Within DFT-r2SCAN, K2Na3Mn2I9 in R3, rhombohedral is found to have a D_calc of 3.19 g cm⁻³, a formation energy with respect to competing phases of 57 meV/atom and a cohesive energy per atom of 2.66 eV per atom.
Within DFT-r2SCAN, PtZr2Se6 in R-3, rhombohedral (NM calculation) is found to have an enthalpy of formation of -1.1 eV per atom.
spinel MgV2O4 in Fd-3m, cubic was studied in DFT-PBE, where its cell volume per atom equals 11 Å^3/atom. Measurements on it find a volume of 10.66 Å³/atom (diffraction).
Within r2SCAN+rVV10, CsFeO2 in C2/c, monoclinic is found to have an enthalpy of formation of -1.7 eV per atom.
BaRuH8 in P4/nnc, tetragonal was studied in DFT-HSE06, where its theoretical smallest direct gap equals 4.60 eV.
Fe6NiRh in P4/mmm, tetragonal was studied in DFT-r2SCAN, where its net magnetic moment μ equals 2.4 μB per atom.
Within DFT-HSE06, BHF2 in P3121 is found to have a theoretical smallest direct gap of 9.29 eV.
Cs2Li2PbO4 in P-1, triclinic was studied in DFT-r2SCAN, where its net magnetic moment μ equals 0.0 μB per atom.
YPdSb in P63mc, hexagonal was studied in DFT-PBE, where its D_calc equals 7.41 g cm⁻³, its formation energy with respect to competing phases equals 24 meV/atom, its cohesive energy per atom equals 4.63 eV per atom and its D(EF) equals 0.032 per eV per atom.
K3LuCl6 in P21/c, monoclinic was studied in DFT-PBE, where its theoretical smallest direct gap equals 5.37 eV.
KNi2TeS in I4mm, tetragonal was studied in DFT-r2SCAN (remark: the magnetic order is undecided), where its net magnetic moment μ equals 0.3 μB per atom.
Within DFT-r2SCAN, Sr2MgP2 in P21/c is found to have an ε∞ (r2SCAN) of 6.91.